Calculated properties

When AgPd(IO3)3 (P-1) is calculated with PBE (remark: it relaxed far from the starting structure), the unit-cell edge length a is 7.481 Å, the unit cell dimension b is 8.917 Å, the cell length c is 8.182 Å, the α is 65.93 deg, the lattice parameter β is 82.04 deg and the interaxial angle gamma is 88.85 deg.
Experiment gives OsB2 (Pmmn) a = 4.685, b = 2.873, c = 4.077 Å (orthorhombic, powder XRD, on the paper's own axes). When orthorhombic OsB2 (Pmmn) is calculated with r2SCANh, the unit-cell edge length a is 2.864 Å, the unit cell dimension b is 4.674 Å and the cell length c is 4.071 Å.
As measured, TlGaTe2 (I4/mcm) has a = 8.43, c = 6.858 Å (TlSe type, 298 K, X-ray powder diffraction). When the thallium gallium telluride TlGaTe2 (I4/mcm) is calculated with rev-vdW-DF2, the unit-cell edge length a is 8.469 Å and the cell length c is 6.889 Å.
When AlVTe2O8 (P21/c) is measured, a = 7.935 Å (298 K, X-ray diffraction, on the paper's own axes). We ran HSE06+D3 on AlVTe2O8 (P21/c) and found that its unit-cell edge length a is 7.824 Å, its unit cell dimension b is 4.782 Å, its cell length c is 17.464 Å and its lattice parameter β is 113.10 deg.